DFT results

orthorhombic Ba3 Br5 Cl1 [Amm2] by r2SCAN -> D_calc 4.641 g/cm^3, average nearest-neighbor distance ⟨d_NN⟩ 3.293 Å, unit cell dimension a 4.832 Å, lattice parameter b 14.75 Å, c-axis lattice parameter 8.505 Å, mean bond length at the Br site for 4-fold coordination 3.356 Å
trigonal Mg2 S5 Se1 Zn4 [P3m1] by HSE06 -> computed lowest direct bandgap 2.867 eV
HfTiNbPd [P4mm] by SevenNet-0 (machine-learned potential) (remark: doubtful: it relaxed to a cell whose proportions differ from the given one's by over 8%) -> incompressibility 152 GPa
tetragonal Ga1 Mg1 Y1 Zn2 [I-4m2] by LDA -> formation energy per atom -0.38 eV per atom
Mg6TiO8 [Fm-3m], +1.5% uniaxial strain along [001] by DSH -> computed lowest direct bandgap 7.739 eV
cubic Hf1 In1 Ru2 [Fm-3m] by LDA (remark: without LO-TO splitting) -> highest optical phonon frequency at Γ 197 1/cm
Pt2CuAl [Pmmm] by LDA -> V/N 13.3 A^3/atom
monoclinic ordered CsCuTe0.75Se0.25 [Cm] by r2SCAN -> formation energy per atom -0.75 eV per atom
rhombohedral Br1 Cu1 O2 Sr2 [R-3m] by PET-OMAD-S (machine-learned potential) (remark: without LO-TO splitting) -> highest optical phonon frequency at Γ 644 1/cm
AlBN2 [R3m] by GW (G₀W₀@PBEsol) -> computed electronic band gap 4.11 eV
rhombohedral Ca2 La1 O6 Ta1 [R-3], at 5 GPa by r2SCAN (remark: without LO-TO splitting) -> highest optical phonon frequency at Γ 792 1/cm
trigonal Te [P3121], [0001], [1-100] shear strain component = +4.5% by PBEsol (remark: doubtful: it relaxed to a cell whose proportions differ from the given one's by over 8%; without LO-TO splitting) -> highest optical phonon frequency at Γ 131 1/cm [measured: unstrained Te (crystalline tellurium, P3121): highest zone-centre phonon = 142 cm⁻¹ (Raman scattering)]
Cs3TaS2Se2 [Fmm2], +1% biaxial strain in the (001) plane by PBEsol -> V/N 38.1 A^3/atom
Ir2TiAl4 [R-3m] by HSEsol -> density of states within about 0.2 eV of the Fermi energy 0.229 states/eV per atom
orthorhombic Nb2 Ti6 V1 Zn3 [Cmmm], -1.2% (001) biaxial strain by PBEsol (remark: without LO-TO splitting) -> highest optical phonon frequency at Γ 263 1/cm
tetragonal Ca1 Cu2 Ge1 S4 [I-42m] by PBE0 -> computed lowest direct bandgap 3.249 eV
monoclinic Ge1 Pb1 Se2 Sn2 Te2 [Pm], +0.8% (001) biaxial strain by HSE06 -> computed lowest direct bandgap 0.761 eV
rhombohedral Ga6 In1 P7 [R3m], +1% (0001) biaxial strain by HSE06 (remark: without LO-TO splitting) -> highest optical phonon frequency at Γ 393 1/cm
NiAs-type CrSe [P63/mmc] by LDA (remark: not the ground state) -> V/N 15.5 A^3/atom [measured: volume = 17.97 Å³/atom (diffraction)]
Ga3PSb2 [P3m1], at 1 GPa by r2SCAN -> unit cell dimension a 4.160 Å, c-axis lattice parameter 10.21 Å, D_calc 5.251 g/cm^3, average nearest-neighbor distance ⟨d_NN⟩ 2.492 Å, minimum first-shell distance around Ga 2.351 Å, maximum first-shell Ga–neighbour separation r_max 2.643 Å
hexagonal ordered Zr0.5Ti0.5As [P63mc] by AM05 (remark: doubtful: it includes the strain energy of another functional's geometry) -> formation energy per atom -1.07 eV per atom
monoclinic Na2 Sb1 Sc1 Te4 [P2/m] by PBEsol -> transverse sound velocity v_t of the polycrystalline aggregate 1.947 km s⁻¹, Debye temperature Θ_D from the average sound velocity 208.3 K
tetragonal Cs1 Cu1 Ge2 [P42/mmc] by HSE06 -> computed lowest direct bandgap 1.272 eV
tetragonal Ag1 Al1 Ge1 Se4 [I-4] by vdW-DF-cx (remark: doubtful: it includes the strain energy of another functional's geometry) -> formation energy per atom -0.42 eV per atom